Computed values

Compound & Space group & Case & experiment & Functional & Mean atomic volume [A^3/atom] \\
\hline
O6 Pb2 Ru1 Sn1 & No. 123 & - & - & DFT-PBE & 13 \\
Ni2SnBi & P-6m2 & at 4 GPa & - & SevenNet-l3i5 (machine-learned potential) & 18 \\
HgZnSeTe & R3m & -1.2% biaxial strain in the (0001) plane & - & PET-OMAD-S+D3(BJ) (machine-learned potential) & 27 \\
α-quartz silica & - & at a pressure of 10 GPa & SiO2 (P3121) at ambient pressure: volume = 12.56 Å³/atom (diffraction) & PET-MAD-S 1.6 (machine-learned potential) & 11 \\
Br1 K1 O3 & No. 160 & (0001) plane strained biaxially by -2% & unstrained Br1 K1 O3 (R3m): volume = 16.95 Å³/atom (diffraction) & DFT-PBE & 18 \\
As1 Cd2 Cl1 & No. 160 & (0001) plane strained biaxially by +0.8% & - & PET-OMAD-S (machine-learned potential) & 29 \\
Lu2Fe21B6 & Fm-3m & - & - & DFT-PBE & 11 \\
Cd5 Hg3 Te8 & No. 8 & - & - & PET-MAD-S 1.6 (machine-learned potential) & 35 \\
Pb5 Sb1 & No. 155 & - & - & DFT-PBE & 31 \\
C1 Cr1 Te1 & No. 31 & - & - & DFT-PBE & 15 \\
P2 Se3 V3 & No. 189 & - & - & DFT-PBEsol & 16 \\
Se1 Te1 W1 & No. 156 & (0001) plane strained biaxially by -2.4% & - & rev-vdW-DF2 & 22 \\
Al1 In3 O6 & No. 146 & (0001) plane strained biaxially by +0.8% & - & DFT-PBE & 12 \\
Mo2 Se7 Te1 W2 & No. 156 & (0001) plane strained biaxially by -1.5% & - & PBE+D3(BJ) & 20 \\
N-phase sodium niobate & - & - & volume = 11.93 Å³/atom (84 K, diffraction) & DFT-PBE & 13 \\
As2 Fe4 Y1 & No. 136 & - & - & DFT-PBE & 14 \\
ZnSiN2 & Ima2 & - & - & DFT (r2SCAN) & 12 \\
defect chalcopyrite HgGa2S4 & I-4 & -1% uniaxial strain along [001] & unstrained HgGa2S4 (I-4): volume = 22.21 Å³/atom (diffraction) & DFT-PBE & 24 \\
α-cesium lead iodide & No. 221 & at a pressure of 3 GPa & CsPbI3 (Pnma) at ambient pressure: volume = 44.39 Å³/atom (293 K, diffraction) & DFT (LDA) & 42 \\
trigonal Te & P3121 & - & volume = 33.94 Å³/atom (diffraction) & PET-MAD-S 1.6 (machine-learned potential) & 37 \\
I4 S1 Sb4 Se3 & No. 6 & uniaxial strain ε = +1% along [100] & - & PBE+D3(BJ) & 30 \\
F11 Hf2 Li1 Mn1 & No. 8 & - & - & PBE+U & 14 \\
Ca1 Sb2 Zn2 & No. 164 & - & volume = 25.50 Å³/atom (diffraction) & PET-OMat-S (machine-learned potential) & 26 \\
rock-salt lithium chloride & - & at a pressure of 6 GPa & LiCl (Fm-3m) at ambient pressure: volume = 17.00 Å³/atom (diffraction) & DFT (r2SCAN) & 15 \\
BiNbSe4 & Cmmm & - & - & PET-MAD-S 1.6 (machine-learned potential) & 28 \\
calcium digermanide & No. 191 & - & - & DFT (LDA) & 22 \\
half-Heusler ScPdSb & F-43m & +1.5% biaxial strain in the (110) plane & - & DFT-PBE & 22 \\
CdHgSTe & Pmm2 & - & - & DFT-PBE & 31 \\
Hf2 Se8 Ti1 Zr1 & No. 82 & - & - & PBE+U & 24 \\
CuPt-ordered InGaAs$_{2}$ & - & - & - & DFT-PBE & 27 \\
C5 Ti8 & No. 166 & (0001) plane strained biaxially by -1.5% & - & DFT-PBE & 12 \\
Ti4CN & I-4m2 & -0.5% biaxial strain in the (001) plane & - & PET-MAD-S 1.6 (machine-learned potential) & 13 \\